HSE06@PBE gives Be3CdO4 (I-42m, tetragonal) (cell parameters taken from Be3ZnO4) a computed VBM–CBM gap of 5.00 eV.
RPBE predicts that MgCdS2 (P3m1, trigonal) has a computed minimum vertical band gap of 2.116 eV.
r²SCAN gives WC-type NbN (remark: doubtful: it includes the strain energy of another functional's geometry) a formation energy per atom of -1.38 eV atom⁻¹. Measurements on NbN (phase not stated) find a formation enthalpy of -236.4 kJ/mol (298.15 K).
LDA gives PVSe2Te2 (P2/m, monoclinic) a magnetic moment per atom of 0.00 μ_B/atom.
PBEsol gives Pd6InBBi (P-6) a density of states N(E) averaged over approximately E_F ± 0.2 eV of 0.334 states/eV per atom.
LDA predicts that Sc4AlN5 (R-3m) (remark: doubtful: it includes the strain energy of another functional's geometry) has a formation energy per atom of -2.14 eV atom⁻¹.
PBE0@PBE gives In9Ga3Se6TeS5 (P31m, trigonal) a computed minimum vertical band gap of 1.948 eV.
optB88-vdW gives WMoN2 (P6_3/mmc, hexagonal) a density of states N(E) averaged over approximately E_F ± 0.2 eV of 0.368 states/eV per atom.
PBE gives Ti2PtNiSn2 (R3m, rhombohedral) an electron effective mass of 1.41 m_e.
PBEsol predicts that Co2HfGa2 (I4/mmm, tetragonal) has a formation energy per atom of -0.29 eV atom⁻¹.
PBE predicts that CaMgSi (Pnma, orthorhombic) (uniaxial [001] strain of +2.4%, laterally clamped) has a mean nearest-neighbour distance of 2.888 angstrom, a distance from silicon to the closest atom in its first coordination shell of 2.768 angstrom and a largest Si–ligand distance in the first coordination shell of 3.224 angstrom.
PBE predicts that LuAu3Al7 (R-3c, rhombohedral) (ε_[11-20] = +1%, uniaxial) has a volume of 18.1 Å³/atom. Experiment gives unstrained LuAu3Al7 (R-3c) a volume of 17.52 Å³/atom (diffraction).
r²SCAN gives H2InFeSe4 (Pm, monoclinic) a density of states N(E) averaged over approximately E_F ± 0.4 eV of 0.336 states/eV per atom.
PET-OMat-S (machine-learned potential) gives MnS (P6_3/mmc, hexagonal) (ε_[0001] = -1.2%, uniaxial) a strain-induced change in total energy of 0.568 meV atom⁻¹ and an axial stress under uniaxial loading (tensile positive) of -1.034 GPa.
r2SCAN+rVV10 predicts that orthorhombic CsPbBr3 (ε_[100] = +1%, uniaxial) has a direction-averaged hole mass m_h (harmonic mean) of 1.565 m_e. In the lab, unstrained CsPbBr3 (Pnma) shows a hole mass of 0.24 m_e (single crystal, angle-resolved photoelectron spectroscopy).
rSCAN gives BeAu4Se6 (R-3m, rhombohedral) a density of states N(E) averaged over approximately E_F ± 0.4 eV of 0.325 states/eV per atom.
PET-OMat-S (machine-learned potential) predicts that CeFeCoGe2 (I-4m2, tetragonal) has a formation energy per atom of -0.53 eV atom⁻¹.
HSE06 gives a 2D form of ZrSn3S8 (-2.4% in-plane biaxial strain) an ionization energy of 7.12 eV.
PBEsol gives Zr4C3N (Pm-3m, cubic) a crystal density of 6.894 g/cm³, a mean nearest-neighbour distance of 2.320 angstrom, an a-axis lattice constant of 4.641 angstrom and an avg. NN distance at the Zr site (6 neighbors) of 2.320 angstrom.
Stillinger-Weber (force field) gives CdZn4S5 (I-4m2, tetragonal) (+3% equibiaxial strain in (110)) a volume of 21.3 Å³/atom.
PBE gives SnZnTe2 (R-3m) a density of states N(E) averaged over approximately E_F ± 0.2 eV of 0.315 states/eV per atom and a Fermi velocity averaged over the Fermi surface of 6.994 10⁵ m/s.
r²SCAN gives AsB3O6 (C2) an electron effective mass of 1.25 m_e.
r²SCAN predicts that RhCo4Ag (P-6, hexagonal) has a magnetic moment per atom of 1.41 μ_B/atom.
r2SCAN+rVV10 predicts that a 2D form of GeSb2Se4 has a formation energy per atom of -0.19 eV atom⁻¹.